Simulation summary

[HSE06] Zn4GeSb3 in Pm-3m: average volume per atom = 21.4 Å^3/atom
[PET-MAD-S 1.6 (machine-learned potential)] rhombohedral In3Sc3Se8Sn in No. 166, pressure: 1 GPa: average volume per atom = 26.4 Å^3/atom
[PET-OMat-S (machine-learned potential)] tetragonal indium monotelluride, +2.4% uniaxial strain parallel to [001]: average volume per atom = 34.1 Å^3/atom [lab value: unstrained InTe (Fm-3m): volume = 29.22 Å³/atom (diffraction)]
[PET-MAD-S 1.6+D3(BJ) (machine-learned potential)] tetragonal MgO6Sn5 in No. 99, pressure: 3 GPa: average volume per atom = 16.0 Å^3/atom
[PBEsol] orthorhombic GaInSTe in No. 46, pressure: 4.5 GPa: average volume per atom = 22.7 Å^3/atom
[PBEsol] Li4ZnP2 in R-3m: average volume per atom = 17.7 Å^3/atom
[r2SCAN] tetragonal InPd6V in No. 123, pressure: 10 GPa: average volume per atom = 14.5 Å^3/atom
[r2SCAN] RbUO3Cl in P21/m, +1% uniaxial strain along [100]: average volume per atom = 21.3 Å^3/atom [lab value: unstrained RbUO3Cl (P21/m): volume = 20.88 Å³/atom (296 K, diffraction)]
[PBEsol] cubic AuPd in No. 221: average volume per atom = 15.8 Å^3/atom
[SevenNet-0 (machine-learned potential)] Ho2CN2O2 in P-3m1, at 5 GPa: average volume per atom = 13.5 Å^3/atom
[HSE06] rhombohedral GaIn7P5Sb3 in No. 160, biaxially strained by +1.5% in the (0001) plane: average volume per atom = 28.9 Å^3/atom
[PET-MAD-S 1.6+D3(BJ) (machine-learned potential)] W4S4Te3Se in Cm: average volume per atom = 20.9 Å^3/atom
[AM05] tetragonal Al3NbNi2 in No. 123: average volume per atom = 13.3 Å^3/atom
[PET-OMAD-S (machine-learned potential)] δ′-niobium nitride in No. 194: average volume per atom = 10.5 Å^3/atom [lab value: volume = 10.55 Å³/atom (diffraction)]
[PET-OMat-S (machine-learned potential)] monoclinic O8Ti3V in No. 6: average volume per atom = 16.9 Å^3/atom
[PET-MAD-S 1.6 (machine-learned potential)] triclinic C4MoNb2Ta in No. 1, P1-ordered: average volume per atom = 11.1 Å^3/atom